Simulation summary

formula, symmetry, expt., theory, theoretical energy gap [eV]
Bi4OTe3IF3, R-3m, -, HSE06, 1.8
ε-InSe, P-6m2, "band gap 1.31 eV (4 K, near-band-edge photoluminescence peak)", G0W0 with spin-orbit coupling, 1.4
N2O5, P63/mmc, -, r²SCAN+rVV10, 0.8
AgCo2O4, P2/c, -, HSE06, 2.1
Li2TcCl6, P-31m, -, HSE06, 2.8
LaSe2, P4/nmm, "LaSe2 (P21/c): band gap 1.06 eV (film, optical transmission)", r²SCAN+rVV10, 0.0
GeSi2Te5, P21/c, -, r²SCAN+rVV10, 1.1
MnO, Pca21, MnO (Fm-3m): band gap 3.6 eV (298 K), HSE06, 1.9